Calculated properties

With PBEsol+DMFT, we obtain for Pd₂Sn₃ [P3̄m1] a calculated band gap of 0.00 eV. Experimentally, unstrained ZnGeP2 (I-42d) has a = 5.465 Å. Experimentally, unstrained ZnGeP2 (chalcopyrite, I-42d) has a density of 4.17 g/cm³. With HSE06, we obtain for chalcopyrite ZnGeP₂ ((110) in-plane biaxial strain of -0.5%) a lattice constant a of 5.464 Å, a lattice constant c of 10.69 Å, a density of 4.164 g/cm³, a mean distance to the nearest neighbour of 2.334 Å, a shortest distance from Ge to its first shell of neighbours of 2.322 Å and a longest distance from Ge to its first shell of neighbours of 2.327 Å. Calculations on PbMn₂F₆ [P3̄1m] (moments aligned ferromagnetically) with SCAN+rVV10 yield a formation energy of -2.73 eV/atom. With OFR2, we obtain for AlNbRu₂Co₂ [Imm2] a density of states within about 0.2 eV of the Fermi level of 0.991 states/eV per atom. With TASK, we obtain for Al₂NP [Pmma] (remark: doubtful: the cells may differ in a second way, such as a distortion that only some of them made, so their differences needn't come from the stated change) a mean electron effective mass of 0.50 m_e. With r²SCAN, we obtain for BaTiV₂O₈ [P3̄m1] a bulk modulus of 79 GPa. With LDA, we obtain for Co₃Ga [Fm3̄m] a density of states within about 0.2 eV of the Fermi level of 1.420 states/eV per atom, a mean Fermi velocity of 1.814 10⁵ m/s, a spin polarisation near the Fermi level of -65.80 % and a largest spin moment on one atom of 1.506 μB. With r2SCAN+D3(BJ)-ATM, we obtain for C₄H₁₂F₄O₂Se₂Sn₂ [P1̄] (under 2 GPa) a volume of 10.6 Å³/atom. In experiments on unstrained Fe2CoSi (F-43m), the saturation moment per atom is 1.3 μB (polycrystal, 1.8 K, SQUID magnetometry). Calculations on inverse Heusler Fe2CoSi [F-43m] (+3% biaxial strain in the (001) plane) with HSE06 (remark: doubtful: the run may have ended in a false, metastable or unconverged electronic or spin state) yield a net magnetic moment of 1.64 μB/atom. Calculations on C₂HCl₅ [Pnma] with r2SCAN+D3(BJ) yield a lattice constant a of 10.40 Å, a lattice constant b of 10.54 Å, a lattice constant c of 6.186 Å, a density of 1.983 g/cm³, a mean distance to the nearest neighbour of 1.573 Å and a shortest distance from Cl to its first shell of neighbours of 1.767 Å. With GGA-PBEsol, we obtain for Ca₄MgZn₃Ge₄ [Imm2] a formation energy of -0.53 eV/atom. Calculations on BiGaCl₆ [R3̄] with HSE06 yield a formation energy of -1.00 eV/atom. Calculations on KNaSr₂Cl₆ [R3] with PET-OMAD-S (machine-learned potential) yield an elastic constant C44 of 9.44 GPa, a Poisson's ratio (Hill average) of 0.348, a longitudinal speed of sound in a polycrystal of 3.562 km/s, a transverse speed of sound in a polycrystal of 1.719 km/s and an elastic Debye temperature of 184.3 K. Calculations on Mn₃SO₈ [P2] with GGA-PBEsol (remark: not the ground state) yield a formation energy of -1.41 eV/atom. Calculations on TaW6Ru [P4/mmm] with HSE06 yield a lowest optical phonon at the zone centre (negative if imaginary) of 88.02 cm⁻¹. With GGA-PBEsol, we obtain for ZnSc₂GeO₆ [P4/mmm] (fixed ZnIn₂GeO₆ cell) a density of states within about 0.2 eV of the Fermi level of 0.147 states/eV per atom. Calculations on SrLi₂SiTe₄ [I222] with HSE06 yield a calculated smallest direct gap of 1.326 eV and a hole mass (harmonic mean over directions) of 0.448 m_e. Calculations on Sn5C3Ge2 [P3m1] (+1.12% shear strain between [1-100] and [11-20]) with GGA-PBEsol yield a shear stress of 0.542 GPa. Calculations on Ta₃Co₇NiAl [P3m1] with PET-OMat-S (machine-learned potential) yield a volume of 12.5 Å³/atom. Calculations on Lu₃Co₂Zn [P4/mmm] with HSE06 (remark: doubtful) yield a bulk modulus of 69 GPa. Calculations on NaZnP [P6̄m2] with GGA-PBEsol yield a formation energy of -0.37 eV/atom. Calculations on TaNb2Si6 [C222] with r2SCAN+rVV10 yield a density of states within about 0.4 eV of the Fermi level of 0.295 states/eV per atom. With revTPSS, we obtain for La₂ScAlSe₆ [Fm3̄m] a hole mass (harmonic mean over directions) of 0.396 m_e. With HSE06, we obtain for NiAgBi4 [P4/mmm] a density of states within about 0.2 eV of the Fermi level of 0.339 states/eV per atom. With vdW-DF3-opt2, we obtain for orthorhombic perovskite SrZrO₃ [Pnma] (ε_biax = +3% in the (100) plane, all other strains zero) a calculated smallest direct gap of 3.520 eV. Calculations on Pt5Cu [P-62m] with MEAM (force field) yield an elastic constant C44 of 54.36 GPa, a Poisson's ratio (Hill average) of 0.383, a longitudinal speed of sound in a polycrystal of 4.148 km/s, a transverse speed of sound in a polycrystal of 1.807 km/s and an elastic Debye temperature of 248.3 K. With GGA-PBEsol, we obtain for YIn₃AlN₅ [R3m] a calculated band gap of 0.39 eV. With GGA-PBEsol, we obtain for MnPd₈ [I4/mmm] (spins antiparallel between neighbouring (101) planes) a volume of 14.4 Å³/atom. Calculations on CrAuPd₆ [P4/mmm] with GGA-PBEsol (remark: not the ground state; without LO-TO splitting) yield a highest zone-center phonon frequency of 221 cm-1. Calculations on BaCaNH [P6₃mc] (uniaxial strain ε = +1.2% along [0001]) with r²SCAN yield an energy relative to the unstrained cell of 0.361 meV/atom and a uniaxial stress, positive in tension of 0.837 GPa. Calculations on Sc₃UCo₆Ge₂ [P3m1] ((0001) in-plane biaxial strain of +1%) with SCAN+rVV10 yield a density of states within about 0.4 eV of the Fermi level of 0.931 states/eV per atom. With GGA-PBEsol, we obtain for Lu₄CSe₃ [Cmmm] a formation energy of -1.45 eV/atom.